Calculated properties

AlN (F-43m) by PBE0 => calculated widest gap near the Fermi level 5.262 eV, calculated gap between filled and empty levels 5.262 eV [experiment: band gap = 5.34 eV (zinc blende, indirect)]
In8Te4Se3S, sheet by HSE06 => calculated band gap 1.85 eV
BiSb(11-20) (#160), 6.7 Å film by PBE => ionization potential 4.41 eV
TiGeSi (C2/c), (001) surface, 4.3 Å film by PBE (remark: doubtful: it includes the strain energy of another functional's geometry) => surface energy 1.53 J/m²
WNi4 (I4/m), (110) surface, 12.0 Å film by vdW-DF => density of states within about 0.2 eV of the Fermi level 0.958 states/eV per atom
Tl3GaAl4 (#166) by PBE => density of states within about 0.4 eV of the Fermi level 0.470 states/eV per atom
HfNi2Si2 (I4/mmm), (100) surface, 9.3 Å film by r²SCAN => density of states within about 0.2 eV of the Fermi level 0.642 states/eV per atom
ordered Ge1.5Si1.5N4 (#6), Bi replacing Si (site 1 of 3), 1 in 6 by PBEsol (remark: doubtful) => substitution energy 7.31 eV
Cu (Fm-3m), (110) surface, 8.7 Å film by PBEsol (remark: doubtful: it includes the strain energy of another functional's geometry) => surface energy 1.87 J/m² [experiment: Cu (Fm-3m): mean surface energy = 1.65 J/m² (solid-vapour)]
AgCuS (Cmcm), (010) surface, 6.8 Å film by PBE+D3(BJ) => ionization potential 4.97 eV
BiAsO4 (P21/c), neutral H interstitial, 24-atom cell, from the pure elements by PBEsol => formation energy 0.58 eV
Au3Ag3Sn2 (#187), Bi replacing Sn (site 1 of 2), 25% Bi by r²SCAN (remark: doubtful) => density of states within about 0.4 eV of the Fermi level 0.260 states/eV per atom
FeCoSi4(100) (#12), 12.3 Å film by PBEsol (remark: doubtful) => work function 5.05 eV
GeC2Si3N8 (#6) by LDA => formation energy -0.60 eV per atom
ordered In0.5Ga0.5Se (#186), two-dimensional (2D) nanosheet, 2 layers by HSE06@PBE => calculated band gap 1.72 eV
ordered Ge0.3Si0.7 (#8), neutral Si-site vacancy (site 2 of 7), 30-atom cell by LDA => calculated gap between filled and empty levels 0.000 eV
NbW3Te8 (#6), In replacing Nb, 1 in 4 by PBE+D3(BJ) => lattice constant a 6.372 Å, lattice constant b 3.510 Å, lattice constant c 13.42 Å, mean distance from the doped site to its 8 nearest neighbours 2.963 Å, change in volume per atom 1.299 %
GeP (#12) by PBE+D3(BJ) => hole mass (harmonic mean over directions) 0.182 m_e
LiGaO2 (Pna21) by SevenNet-0 (machine-learned potential) => volume 11.2 Å³ per atom [experiment: volume = 10.75 Å³/atom (diffraction)]
Fe2Pt2NiPd (#1) by PBEsol => net magnetic moment 1.27 μB per atom
Li2MnO2F(010) (#9), 8.7 Å film by PBEsol => electron affinity 3.89 eV
BaNCSCl (P21/m), (010) surface, 9.1 Å film by HSE06@PBE => calculated smallest direct gap 5.270 eV
ScInGaAlN4 (#6) by PBE => highest zone-centre vibration of the computed cell 666.3 cm⁻¹, energy of mixing from In2GaAlN4 and Sc2GaAlN4 in the Pm structure 5.192 meV/atom
CdZnSSe (#156) by PBE => elastic constant C44 17.86 GPa
Co2Al5 (C2/m), (100) surface, 12.6 Å film by WC => work function 4.17 eV
Zn2SiO4 phase II, Sb replacing Si, 1 in 4 by PBEsol (remark: doubtful) => substitution energy 5.97 eV
hexagonal Na3Bi (#194), neutral native Bi interstitial, 24-atom cell by r²SCAN (remark: doubtful: the cell, or its vacuum, may be too small for this result) => largest shift of a host atom 1.277 Å
BiAlO3(001) (#12), 13.5 Å film by PBE => ionization potential 5.04 eV
AuCoAs2(10-10) (#164), 10.0 Å film by PET-OMat-S (machine-learned potential) => surface energy 0.57 J/m²
HfTiCSi (Pmn21), O substituting for C, 12.5% O by PBEsol => density of states within about 0.4 eV of the Fermi level 0.463 states/eV per atom
FeNi3B4(010) (#38), 5.7 Å film by PBE => net magnetic moment 0.15 μB per atom
InGaAl2N4 (Cm), (010) surface, 4.9 Å film by PBE => surface energy 1.74 J/m²